Computed values

crystal	space group	case	method	remark	result	expt.
AgCuInGaTe4	I-4	(101) surface plane	DFT (r2SCAN)	-	surface energy 0.34 J/m²	-
Na4AlTiSi2O8(PO4)	Cc	-	DFT (r2SCAN)	-	density 3.12 g/cm³; energy above competing phases 37 meV/atom; cohesive energy 5.61 eV/atom	-
ZrTa2C3 (zirconium tantalum carbide)	Immm	(010) surface plane	RPBE	-	adsorption energy of O by RPBE 0.019 eV	-
intermetallic LiPd	P-6m2	-	DFT (r2SCAN)	-	density 6.86 g/cm³; energy above competing phases -47 meV/atom; cohesive energy 3.25 eV/atom; states at Fermi level 0.27 per eV per atom	-
Dy2Rh12As7 (dysprosium rhodium arsenide)	P-3	-	DFT (r2SCAN)	4f levels left out	calculated band gap 0.00 eV	-
holmium monoantimonide	Fm-3m	(100) surface plane	r2SCAN+rVV10	-	work function 4.18 eV	-
titanium trisulphide	P2_1/m	-	QSGW	-	calculated band gap 1.22 eV	band gap = 1.3 eV
Sr2GeSe4	P21/m	-	hybrid DFT (HSE06)	-	calculated least direct gap 2.30 eV; calculated band gap with spin-orbit coupling 2.20 eV	Sr2GeSe4 (Ama2): band gap = 2.0 eV (optical)